Computed values

Pb2Se3 (space group C2/c, No. 15) | DFT-PBEsol | volume 27.0 Å³ per atom
Fe5Pt2 (space group C2/m, No. 12) | MACE-MPA-0 (machine-learned potential) | volume 13.3 Å³ per atom
SnMoS2Te2 (space group P-6m2, No. 187) | DFT (LDA) | volume 22.0 Å³ per atom
Ta5WNb6 (space group Immm, No. 71) | HSEsol | volume 17.4 Å³ per atom
Rb2SrCdAs2 (space group P-4m2, No. 115) | DFT-PBEsol | volume 32.6 Å³ per atom
Ag2ZnBr2I2 (space group P1, No. 1) | PET-MAD-S 1.6 (machine-learned potential) | volume 33.0 Å³ per atom
Sr2HgGe (space group P4/mmm, No. 123), P4/mmm ordering, 33% unlike pairs | DFT (LDA) | volume 27.5 Å³ per atom
Ba2AuCuAs2 (space group P-6m2), at 6 GPa | DFT-PBEsol | volume 23.7 Å³ per atom
ordered In0.8Ga0.2P0.6As0.4 (space group Imm2, No. 44), (001) in-plane biaxial strain of +2% | DFT-r2SCAN | volume 26.0 Å³ per atom
K2CuC2O6 (space group Fdd2, No. 43), under an applied pressure of 9 GPa | DFT-PBEsol | volume 11.5 Å³ per atom; vs lab value: K2CuC2O6 (Fdd2) at ambient pressure: volume 14.11 Å³/atom (diffraction)
hexagonal Ni2In (space group P63/mmc) | DFT-PBEsol | volume 13.4 Å³ per atom; vs lab value: volume 12.97 Å³/atom (diffraction)
rutile (TiO2) | DFT (LDA) | volume 10.1 Å³ per atom; vs lab value: volume 10.41 Å³/atom (diffraction)
CaZrO3 (space group I4/mcm, No. 140) | DFT-PBEsol | volume 13.0 Å³ per atom; vs lab value: CaZrO3 (Pm-3m): volume 12.99 Å³/atom (diffraction)
Lu2CCl2 (space group R-3m, No. 166), -1% axial strain in the [1-100] direction | rev-vdW-DF2 | volume 20.0 Å³ per atom
Mg3YTe4 (space group Cmmm, No. 65), (001) in-plane biaxial strain of +3% | optPBE-vdW | volume 29.4 Å³ per atom
Sr3As2 (space group P-3m1, No. 164) | PET-OMat-S (machine-learned potential) (remark: doubtful: it relaxed to a cell whose proportions differ from the given one's by over 8%) | volume 34.3 Å³ per atom
Nb3Al2Mo4 (space group P-3m1, No. 164), -3% axial strain in the [1-100] direction | DFT-HSE06 | volume 16.1 Å³ per atom
ordered PbS0.5Te0.5 (space group Amm2, No. 38) | r²SCAN+rVV10 | volume 30.1 Å³ per atom
In7Te (space group Fm-3m, No. 225), +1.6% axial strain in the [111] direction | DFT-HSE06 | volume 28.3 Å³ per atom
ZrPd4Au4 (space group I4/mmm, No. 139) | DFT-PBEsol | volume 16.1 Å³ per atom
Hf2VSi2Ge (space group Cmmm) | DFT-r2SCAN | volume 16.2 Å³ per atom
Cu2HgSnS2Se2 (space group C2, No. 5) | DFT-r2SCAN | volume 23.0 Å³ per atom
Mg3S2Se (space group P-4m2, No. 115) | DFT-PBEsol | volume 23.7 Å³ per atom
In2B2P3As (space group P3m1, No. 156) | rev-vdW-DF2 | volume 18.1 Å³ per atom